Calculated properties

Formula, Space group, experiment, Method, Mean atomic volume [Å³ per atom]
Cs2Se3Zr, Cmcm, -, r2SCAN, 38.0
BeCdP4Si2, I-42m, -, PBE, 19.0
Ca3F12Na2V2, C2/m, -, r2SCAN+U, 13.7
BaAlGeH, P3m1, "volume 21.32 Å³/atom (300 K, diffraction)", HSE06, 21.4